Simulation summary

At the HSE06 level, Pb₃O₄ (#55) (under uniaxial strain of -0.5% in the [100] direction) shows a calculated E_g of 2.02 eV. Measurements on unstrained Pb3O4 (P42/mbc) find a band gap of 2.1 eV (powder, optical).
According to MVS, CSe₂ (#136) (2 GPa, relaxed from the P41212 structure) has a calculated E_g of 2.04 eV.
At the PBE0 level, K₄Na₂SbBi (#187) (under uniaxial strain of -3.6% in the [1-100] direction) shows a calculated E_g of 1.17 eV.
According to revPBE0, C₄H₁₀N₂O₂ (#62) ((100) plane strained biaxially by -0.8%) has a calculated E_g of 7.01 eV.
According to HSE06, SrCuSF (#129) (-3.6% [001] uniaxial strain, lateral dimensions fixed) has a calculated E_g of 3.05 eV. Experimentally, unstrained SrCuSF (P4/nmm) has a band gap of 3.1 eV.
At the r2SCAN-L level, Sc₃Pt₂In (#123) shows a calculated E_g of 0.00 eV.
At the HSE06 level, Sr₂SnTe₅ (#8) shows a calculated E_g of 0.00 eV.
According to HSE06, WPb₃S₄Se₄ (#160) (using the WSn₃S₄Se₄ cell parameters) has a calculated E_g of 0.00 eV.
According to HSE06, CsBaP (#129) has a calculated E_g of 1.59 eV.
According to PBEsol+SOC, Co4Cu3Pd (P-6m2) has a calculated E_g of 0.00 eV.
According to LDA, HfSnSe₄ (#164) (remark: doubtful: the gap is so narrow that the bands may be crossed or inverted) has a calculated E_g of 0.07 eV.
According to PBE0, Ca₄Zn₂As₂BiSb (#8) has a calculated E_g of 1.51 eV.